DFT results

[DFT-r2SCAN] TiMgO3 (space group C2/m): mass per unit volume = 3.473 g/cm^3, average nearest-neighbor distance = 1.853 Å, length of lattice vector a = 12.78 Å, lattice constant b = 3.166 Å, lattice parameter c = 5.807 Å, lattice parameter β (conventional cell) = 101.9 deg [experiment: TiMgO3 (geikielite, ilmenite type, R-3): density 3.896 g/cm³ (299 K, X-ray diffraction)]
[DFT-PBEsol] ZnLiSb (space group F-43m): mass per unit volume = 5.145 g/cm^3, average nearest-neighbor distance = 2.730 Å, length of lattice vector a = 6.304 Å, ⟨dNN⟩ (Sb site, 8-fold coordination) = 2.730 Å [experiment: a = 6.23 Å (powder); ZnLiSb (GaGeLi type, P63mc): density 5.222 g/cm³]
[DFT-r2SCAN] BiInCdMg (space group Pmmm): mass per unit volume = 7.500 g/cm^3, average nearest-neighbor distance = 3.093 Å, mean bond length at the Mg site for 12-fold coordination = 3.329 Å, mean bond length at the Cd site for 12-fold coordination = 3.329 Å
[DFT-r2SCAN] AlPdRhZr (space group F-43m): mass per unit volume = 8.443 g/cm^3, average nearest-neighbor distance = 2.755 Å, length of lattice vector a = 6.363 Å, ⟨dNN⟩ (Rh site, 8-fold coordination) = 2.755 Å
[DFT-r2SCAN] Mo3CuAl4 (space group P4/mmm): mass per unit volume = 6.540 g/cm^3, average nearest-neighbor distance = 2.705 Å, length of lattice vector a = 3.839 Å, lattice parameter c = 7.912 Å, ⟨dNN⟩ (Mo site, 8-fold coordination) = 2.743 Å
[DFT-r2SCAN] ordered Ta1.5Nb2.5Pt (space group Amm2): mass per unit volume = 13.33 g/cm^3, average nearest-neighbor distance = 2.776 Å, length of lattice vector a = 3.531 Å, lattice constant b = 4.382 Å, lattice parameter c = 22.50 Å, mean bond length at the Ta site for 14-fold coordination = 3.047 Å
[DFT-r2SCAN] SnHgAg2Se4 (space group I-42m): mass per unit volume = 6.264 g/cm^3, average nearest-neighbor distance = 2.603 Å, length of lattice vector a = 6.037 Å, lattice parameter c = 12.38 Å, mean bond length at the Se site for 4-fold coordination = 2.637 Å [experiment: SnHgAg2Se4 (orthorhombic, Pmn21): density 6.523 g/cm³ (calculated from X-ray data)]
[DFT-r2SCAN] Ge3As4 (space group Fd-3m): mass per unit volume = 5.520 g/cm^3, average nearest-neighbor distance = 2.521 Å, length of lattice vector a = 10.76 Å, ⟨dNN⟩ (As site, 4-fold coordination) = 2.573 Å
[DFT-r2SCAN] Ti4Mn (space group I4/m): mass per unit volume = 5.248 g/cm^3, average nearest-neighbor distance = 2.542 Å, length of lattice vector a = 7.182 Å, lattice parameter c = 3.023 Å, ⟨dNN⟩ (Mn site, 8-fold coordination) = 2.542 Å
[DFT-PBEsol] PbO2 (space group Fm-3m): mass per unit volume = 10.50 g/cm^3, average nearest-neighbor distance = 2.307 Å, length of lattice vector a = 5.328 Å, shortest interatomic distance involving Pb = 2.307 Å [experiment: a = 5.349 Å (fluorite); PbO2 (P42/mnm): density 9.4 g/cm³ (298 K)]
[DFT-r2SCAN] Ti4C2SbAs (space group P-6m2): mass per unit volume = 6.079 g/cm^3, average nearest-neighbor distance = 2.310 Å, length of lattice vector a = 3.222 Å, lattice parameter c = 12.53 Å, ⟨dNN⟩ (Ti site, 3-fold coordination) = 2.168 Å
[DFT-r2SCAN] Zn2Ga2Sn2Sb5P (space group C2): mass per unit volume = 5.455 g/cm^3, average nearest-neighbor distance = 2.586 Å, length of lattice vector a = 6.177 Å, lattice constant b = 18.31 Å, lattice parameter c = 6.175 Å, lattice parameter β (conventional cell) = 90.21 deg
[DFT-r2SCAN] PtRh3 (space group Cmmm): mass per unit volume = 14.82 g/cm^3, average nearest-neighbor distance = 2.712 Å, length of lattice vector a = 5.423 Å, lattice constant b = 7.668 Å, lattice parameter c = 2.714 Å, shortest interatomic distance involving Rh = 2.712 Å
[DFT-r2SCAN] Zn2CuLi (space group P63/mmc): mass per unit volume = 5.767 g/cm^3, average nearest-neighbor distance = 2.514 Å, length of lattice vector a = 4.146 Å, lattice parameter c = 7.784 Å, ⟨dNN⟩ (Li site, 8-fold coordination) = 2.690 Å
[DFT-r2SCAN] Sn2Cu2Pt (space group P-6m2): mass per unit volume = 10.15 g/cm^3, average nearest-neighbor distance = 2.561 Å, length of lattice vector a = 4.462 Å, lattice parameter c = 5.308 Å, ⟨dNN⟩ (Pt site, 11-fold coordination) = 2.786 Å
[r²SCAN+D3(BJ)] Ga2Te3 (space group C2/m): mass per unit volume = 5.493 g/cm^3, average nearest-neighbor distance = 2.614 Å, length of lattice vector a = 14.52 Å, lattice constant b = 4.010 Å, lattice parameter c = 10.94 Å, lattice parameter β (conventional cell) = 97.63 deg [experiment: Ga2Te3 (α, F-43m): density 5.57 g/cm³ (300 K)]